Computed values

Ca3Ir2Ge4 in C2/m
functional: vdW-DF3-opt2
calculated E_g: 0.00 eV

tetragonal MoRu₃Si₂ in P4/mmm, (1 0 1) surface, film thickness 11.0 Å
functional: DFT (LDA)
calculated E_g: 0.00 eV

Al2Co2Ni2CuAg in Cmmm
functional: PBEsol+DMFT
calculated E_g: 0.00 eV

monoclinic VCl₃ in C2/m, isolated sheet, 2-layer slab
functional: rVV10
calculated E_g: 0.00 eV
experiment: VCl3 (R-3): band gap 2.08 eV (film, 1 layer, 4.3 K, scanning tunnelling spectroscopy)

orthorhombic Cd₃ZnTe₄ in Pmc2₁, (1 1 0) surface, film thickness 8.6 Å
functional: hybrid DFT (HSE06)
calculated E_g: 2.30 eV

tetragonal Fe₃Al₄ in I4/mmm, (1 0 0) surface, film thickness 7.4 Å
functional: HISS
calculated E_g: 0.00 eV

monoclinic Rb₄NiO₄ in C2/m, (0 1 0) surface, film thickness 6.3 Å
functional: hybrid DFT (HSE06)
calculated E_g: 1.56 eV

MgHg3S3Se in R3m, (11-20) surface, 8.3 Å film
functional: HISS+SOC
calculated E_g: 2.22 eV